Within SCAN, rock-salt InN [Fm-3m] is found to have a calculated band gap of 0.36 eV. As measured, InN (wurtzite, P63mc) has a band gap of 0.7 eV (298 K, approximate). Na3Cl2Br [P-6m2] (-1.5% biaxial strain in the (0001) plane) was studied in HSE06+D3(BJ), where its calculated band gap equals 5.20 eV. Within PBE0@PBE, cubic BaO₃Zr (+1.2% equibiaxial strain in (110)) is found to have a calculated band gap of 5.55 eV. Experiment gives unstrained BaO3Zr (Pm-3m) a band gap of 4.97 eV (powder, 295 K, diffuse reflectance). Ag₅HfSn₂ [#25] (+2% equibiaxial strain in (100)) was studied in revTPSS, where its calculated band gap equals 0.00 eV. Within r2SCAN meta-GGA, BaCaO₆Sn₂ [#38] is found to have a calculated band gap of 1.96 eV. Within GGA-PBEsol, GaHg₂K [#216] is found to have a calculated band gap of 0.00 eV. Ge₅N₈Si [#6] was studied in HSE06@PBE, where its calculated band gap equals 3.58 eV. Within r2SCAN meta-GGA, GaNbO4 [P-4m2] is found to have a calculated band gap of 2.74 eV. Within GGA-PBE, BaCl₂O₂Zr [#99] (under 4 GPa pressure) is found to have a calculated band gap of 2.00 eV. O₆Se₂TiZr₃ [#6] was studied in rSCAN, where its calculated band gap equals 1.19 eV. Within HSE06@PBE, Al₃Ga₂InN₆ [#8] (+1.2% equibiaxial strain in (010)) is found to have a calculated band gap of 2.95 eV. As₂B₃Ga₃Sb₄ [#8] was studied in HSEsol (remark: doubtful: the step to a band edge, which was taken from another method's bands, may not hold here), where its calculated band gap equals 0.00 eV. Within GW (G0W0 from PBE), GeSi [#156] (+2% strain along [0001], no Poisson relaxation) is found to have a calculated band gap of 0.80 eV. As measured, Si0.5Ge0.5 (alloy, amorphous) has an optical gap of 1.45 eV (film, hydrogenated a-Si,Ge:H, about 50 at.% Ge, glow discharge, Tauc plot). Within SCAN, Hf2TiMoSi4 [Pmmm] (at 6 GPa) is found to have a calculated band gap of 0.00 eV. Within HSE06@PBE, CaO₂Sn [#99] is found to have a calculated band gap of 2.13 eV. Within HSE06@PBE, Cd₃MgS₄ [#38] is found to have a calculated band gap of 2.37 eV. Within HSE06@PBE, NaNbS₂ [#194] (-2.25% equibiaxial strain in (0001)) is found to have a calculated band gap of 1.08 eV. Within LAK, GeMnO₃ ilmenite (under 5 GPa pressure) is found to have a calculated band gap of 2.39 eV. Within PBE+D3, InS [#187] is found to have a calculated band gap of 0.72 eV. In the lab, InS (Pnnm) shows a band gap of 1.9 eV (single crystal, 300 K, optical measurements). Ge₅SSe₂Te₂ [#8] was studied in HSE06@PBE, where its calculated band gap equals 0.51 eV. Co₃CuNi₄ [#10] was studied in GGA-PBE, where its calculated band gap equals 0.00 eV. Within HSE06@PBE, HfMgS₃ [#99] is found to have a calculated band gap of 1.81 eV. CoSi₄W [#123] was studied in GGA-PBEsol, where its calculated band gap equals 0.00 eV. A two-dimensional structure of GeS (biaxial strain ε∥ = -1.2%) was studied in GLLB-SC, where its calculated band gap equals 2.86 eV. Within optB88-vdW, AlC₂HgLu [#115] is found to have a calculated band gap of 0.37 eV. Within GFN1-xTB (tight binding), NbS₈W₃ [#187] (-2.4% equibiaxial strain in (0001)) is found to have a calculated band gap of 0.00 eV. HfO₄Ti [#113] was studied in GW (G0W0 from PBE), where its calculated band gap equals 3.82 eV. As measured, HfO4Ti (orthorhombic, Pbcn) has an optical gap of 3.42 eV (film, as deposited, indirect allowed transition, XPS Hf:Ti 0.48:0.52, optical absorption). Within r2SCAN meta-GGA, O₈Sn₇Zn [#25] (-1% equibiaxial strain in (001)) is found to have a calculated band gap of 0.75 eV. Within HSE06@PBE, MgCdZn2O4 [P3m1] (-1.5% biaxial strain in the (0001) plane) is found to have a calculated band gap of 1.81 eV. Ag₃AsSe₃ [#161] (+1.5% equibiaxial strain in (0001)) was studied in PBE0 (remark: doubtful: the k-points may have missed a band edge, or a crossing of bands), where its calculated band gap equals 2.03 eV. Ge2BiScS5 [P3m1] (on the lattice of Ge2BiGaS5) was studied in GW (G0W0 from PBE), where its calculated band gap equals 1.06 eV. Within HSE06 hybrid DFT, Mo4SeTe7 [P3m1] is found to have a calculated band gap of 0.71 eV.